First-principles data

A (001)-oriented surface of Ge4Ni3Pd4Ti (P-42m, #111) (slab thickness = 19.2 Å) was studied in HSE06 hybrid DFT (remark: doubtful), where its WF equals 4.59 eV. Within WC, a (101)-oriented surface of As2CsRu2 (I4/mmm, #139) (slab thickness = 15.5 Å) is found to have a WF of 3.91 eV. A (110)-oriented surface of Fe3Ta2Zr (P4/mmm, #123) (slab thickness = 8.6 Å) was studied in SevenNet-l3i5 (machine-learned potential), where its γ_surf equals 1.69 J/m². A neutral missing silicon atom (v_Si) (site 2 of 6) in CGe5Si6 (Pm, #6) (periodic cell with 24 atoms) was studied in r2SCAN meta-GGA, where its DOS within ~0.4 eV of EF equals 0.165 states/eV per atom. Within DFT (PBEsol), AlF6NaTl2 (Fm-3m, #225) is found to have a bulk modulus B0 of 50 GPa. Within r2SCAN meta-GGA, a (100)-oriented surface of Cu5Pt4 (I4/mmm, #139) (slab thickness = 3.9 Å) is found to have a mean distance to the closest neighbouring atom of 2.507 angstrom, a vertical distance between the film's topmost and bottommost nuclei of 2.644 angstrom and a minimum interatomic distance of 2.407 angstrom. A neutral missing selenium atom (v_Se) (site 2 of 10) in MoNb2Se10Ta2 (R3m, #160) (periodic cell with 45 atoms) was studied in vdW-DF, where its DOS within ~0.4 eV of EF equals 0.567 states/eV per atom. Ta substituting for Se in CuSeO4 (C2/c) (1 in 6) was studied in HSE06 hybrid DFT (remark: doubtful: it includes the strain energy of another functional's geometry), where its substitution energy equals -4.52 eV. A neutral B interstitial in MoPd6Zn (P4/mmm) (32-atom cell) was studied in r2SCAN meta-GGA, where its DOS within ~0.4 eV of EF equals 0.529 states/eV per atom. Within r2SCAN meta-GGA, an indium substitutional on silicon (In_Si) (next to 4 C) in C2Ge3Si3Sn2 (I-4m2, #119) (substitution level 1/15) is found to have a DOS within ~0.4 eV of EF of 0.088 states/eV per atom. Within HSE06 hybrid DFT, B substituting for P in SrScP (P4/nmm) (1 in 8) is found to have a DOS within ~0.4 eV of EF of 0.508 states/eV per atom. Within DFT (PBEsol), wurtzite InSb (P6_3mc, #186) is found to have a volume of 34.7 Å³ per atom. In the lab, InSb (F-43m) shows a volume of 33.85 Å³/atom (diffraction). A vanadium substitutional on niobium (site 1 of 2) in triclinic NbS3 (substitution level 1/8) was studied in rVV10, where its DOS within ~0.4 eV of EF equals 0.201 states/eV per atom. Within r2SCAN meta-GGA, a neutral Cu vacancy in Ti2Ni3Cu (P-3m1) (36-atom cell, from the pure elements) is found to have a formation enthalpy of 1.79 eV. An aluminum substitutional on cobalt (Al_Co) in Heusler Co2MnSi (Fm-3m, #225) (substitution level 1/16) was studied in r2SCAN meta-GGA, where its DOS within ~0.4 eV of EF equals 0.287 states/eV per atom, its spin polarization near the Fermi level equals 75.68 %, its net magnetic moment of the simulation cell (spin only) equals 40 Bohr magnetons and its largest local spin magnetic moment μ_spin equals 3.221 Bohr magnetons. Within DD-r²SCANH, a titanium substitutional on silver (Ti_Ag) in AgAlS2 (P3m1, #156) (substitution level 1/9) is found to have a computed largest energy gap near the Fermi level of 1.546 eV, a computed energy gap between occupied and unoccupied states of 1.039 eV, a net magnetic moment of the simulation cell (spin only) of 3 Bohr magnetons and a largest local spin magnetic moment μ_spin of 1.871 Bohr magnetons. Measurements on undoped AgAlS2 (I-42d) find a band gap of 3.13 eV (single crystal, room-temperature gap). Within HSE06 hybrid DFT, a (001)-oriented surface of Co6CuTi5 (Immm, #71) (slab thickness = 12.1 Å) is found to have a computed band gap Eg of 0.00 eV. Within r2SCAN meta-GGA, N substituting for O in NaGaGeO4 (I-4) (1 in 20) is found to have a net magnetic moment of the simulation cell (spin only) of 1 Bohr magnetons and a largest local spin magnetic moment μ_spin of 0.693 Bohr magnetons. Within HSE06 hybrid DFT, a (101)-oriented surface of B2Fe3 (P4/mbm, #127) (slab thickness = 7.5 Å) is found to have a computed band gap Eg of 0.00 eV. Within r²SCAN+SOC, a neutral missing barium atom (v_Ba) in BaMg4Pd (Pmma, #51) (periodic cell with 24 atoms) is found to have a DOS within ~0.4 eV of EF of 0.547 states/eV per atom. Within r2SCAN meta-GGA, Ag2CoSc3 (Cmmm, #65) is found to have a volume of 18.2 Å³ per atom. Within mBEEF, a (100)-oriented surface of AuBaIn2Si (I4mm, #107) (slab thickness = 9.2 Å) is found to have a DOS within ~0.2 eV of EF of 0.642 states/eV per atom. Neutral interstitial nitrogen (N_i) in AlS8Ta4 (I-4m2, #119) (26-atom supercell, referenced to the pure elements) was studied in PET-OMAD-S (machine-learned potential), where its formation enthalpy equals 1.24 eV. Within DFT (PBEsol), a neutral missing platinum atom (v_Pt) (site 1 of 2) in K3O4Pt2 (Cmcm, #63) (36-atom supercell, referenced to the pure elements) is found to have a formation enthalpy of 2.07 eV.